Calculated properties

Measurements on Ru2TiSi (Fm-3m) find a = 5.96 Å (L2_1, powder, XRD Rietveld refinement). Calculations on Ru2TiSi [Fm-3m] with SCAN yield a lattice constant a of 5.941 Å.
In experiments on PtAl (P213), a = 4.866 Å (FeSi type). Calculations on B20 PtAl with vdW-DF2 yield a lattice constant a of 5.036 Å.
Experiment gives PtTe (R-3m) a = 3.963, c = 19.983 Å (ZrCl type, monoclinic structure described in idealised rhombohedral symmetry, hexagonal axes). With revPBE, we obtain for PtTe [R3̄m, rhombohedral] a lattice constant a of 4.037 Å and a lattice constant c of 21.030 Å.
In experiments on CsTmCdTe3 (Cmcm), a = 4.457, b = 16.824, c = 11.696 Å (293 K, diffraction, on the paper's own axes). With r²SCAN+D4, we obtain for CsTmCdTe3 [Cmcm] a lattice constant a of 4.470 Å, a lattice constant b of 16.929 Å and a lattice constant c of 11.727 Å.
Experiment gives Cu3SbSe4 (I-42m) a = 5.654, c = 11.256 Å (298 K). Calculations on permingeatite (Cu₃SbSe₄) with DFT (PBE) yield a lattice constant a of 5.730 Å and a lattice constant c of 11.398 Å.
Experimentally, PrNi5 (P6/mmm) has a = 4.94, c = 3.97 Å (D2d). Calculations on PrNi₅ [P6/mmm, hexagonal] with vdW-DF2 yield a lattice constant a of 5.128 Å and a lattice constant c of 4.079 Å.
As measured, CdGa2S4 (I-4) has a = 5.577, c = 10.08 Å (defect chalcopyrite, 298 K). With MS2, we obtain for cadmium thiogallate (CdGa₂S₄) a lattice constant a of 5.592 Å and a lattice constant c of 10.215 Å.
Experimentally, CsCdAuS2 (Cmme) has a = 6.583, b = 14.055, c = 6.037 Å (diffraction, on the paper's own axes). With PBE0, we obtain for CsCdAuS₂ [Cmme, orthorhombic] a lattice constant a of 6.767 Å, a lattice constant b of 14.192 Å and a lattice constant c of 6.151 Å.